Ta8CuAuGa2 in P422, superlattice period 1 + 1 by MACE-MPA-0 (machine-learned potential) -> formation energy -0.09 eV atom⁻¹
InBiTeSe in R3m, superlattice period 1 + 1 by DFT (PBEsol) -> elastic-constant Debye temperature TD 191.4 K
BaAgSb in P6_3/mmc by PBE0 (remark: doubtful: the k-mesh, or the interpolation on it, may be too coarse) -> theoretical band-gap energy 1.27 eV
Y2PdPb in P2_1/m by OFR2 -> density of states N(E) averaged over approximately EF ± 0.4 eV 0.472 states/eV per atom
hexagonal ZnS by CHGNet 0.3.0 (machine-learned potential) -> bulk elastic modulus 67 GPa [measured: bulk modulus 76 GPa (single crystal)]
RhAuIn4 in P4/mmm by DFT (r2SCAN) -> mean atomic volume 22.3 Å^3/atom
SrAuSi in P-6m2 by RPA@r2SCAN -> formation energy -0.58 eV atom⁻¹
VPdPt in Pmmn, superlattice period 2 + 2 by DFT (r2SCAN) -> bulk elastic modulus 239 GPa
ZrIr2Cu in P4/mmm by WC -> theoretical band-gap energy 0.00 eV
TiMoMgC in P6_3mc by DFT (LDA) (remark: doubtful: it includes the strain energy of another functional's geometry) -> formation energy -0.32 eV atom⁻¹
Fe3Cd in Pm-3n by PBEsol+DMFT -> largest long-lived d-shell local moment in the paramagnetic state 2.030 μ_B, largest unscreened (instantaneous) d-shell local moment 2.455 μ_B
Cr2TiTe2Se2 in P2_1/m, superlattice period 2 + 2 by DFT (PBEsol) -> formation energy -0.48 eV atom⁻¹
Cr3Fe3N2 in P321, superlattice period 1 + 1 by DFT (r2SCAN) (remark: doubtful) -> mean atomic volume 11.0 Å^3/atom
CsKAu2Cl8 in P-1, superlattice period 2 + 2 by hybrid DFT (HSE06) -> average distance d_avg from Cs to the 10 nearest atoms 3.681 Å
CsLaCdS3 in Cmcm by DFT (LDA) -> electron effective mass m* 0.31 m_0
SrY2S4 in P2/m by hybrid DFT (HSE06) -> density ρ 3.453 g cm⁻³, average nearest-neighbor distance ⟨dNN⟩ 2.756 Å, unit-cell edge length a 6.778 Å, lattice parameter b 4.026 Å, c 7.270 Å, β (conventional cell) 107.4 degrees [measured: SrY2S4 (Th3P4 type, I-43d): density 4.2 g/cm³ (pycnometer)]